Crystal  Symmetry  System  Method  Remark  Static relative permittivity  observed
In2AlGaSe6  P1  at 4 gigapascals  PBEsol  doubtful  12.9  -
Mg2HgZnSe4  Pmm2  -  LDA  doubtful  10.6  -
Al2CS  P-4m2  -  PBEsol  -  10.8  -
RbKCaH4  I4mm  -  PBEsol+D3(BJ)  -  11.1  -
wurtzite cadmium telluride  -  -  PBEsol  doubtful  11.6  CdTe (zincblende, F-43m): static permittivity 10.2 (300 K)
RbKAuAs  P21/m  -  PBEsol  doubtful  12.8  -
Sr2Bi2O2Te3  C2/m  -  r2SCAN  -  41.8  -
Cs4BeP2  R-3m  -  PBEsol  -  9.6  -
LuAl2N3  Imm2  -  r2SCAN  -  9.6  -
lithium hydrogen selenide (LiHSe)  Cc  -  r2SCAN  -  5.1  -
Ba3HfTiSnO9  P3m1  -  LDA+U  -  32.6  -
SrCa2F6  P-31m  -  r2SCAN+D3(BJ)  -  9.4  -
BaPBiO6  P312  -  r2SCAN  -  12.3  -
RbNa2NbO4  I-42m  -  r2SCAN  -  6.2  -
K2NaAu3C6  C2/m  -  r2SCAN  -  8.5  -
BaCa2SeO6  R-3  under biaxial strain of -2% in the (0001) plane  r2SCAN  -  12.7  -
Cs2Na2Mg4SbAs3  I4mm  under biaxial strain of -1.2% in the (001) plane  PBEsol  doubtful  13.2  -
La2SeSF2  Imm2  -  r2SCAN  -  18.2  -
α-quartz germanium dioxide  P3121  uniaxial strain ε = -1.6% along [1-100]  PBEsol  -  6.5  unstrained GeO2 (P42/mnm): static permittivity 14.5 (single crystal, in the basal plane, infrared reflectance)
Al6As5Sb  P3m1  -  PBEsol  doubtful  12.0  -
CdLuAsS  R3m  -  PBEsol  doubtful  11.2  -
MgZn4O5  C2/m  -  PBEsol  -  22.4  -
Cs2K2ZnBiP  R3m  -  PBEsol  doubtful  10.1  -
CsScCdI6  P312  -  r2SCAN  -  8.0  -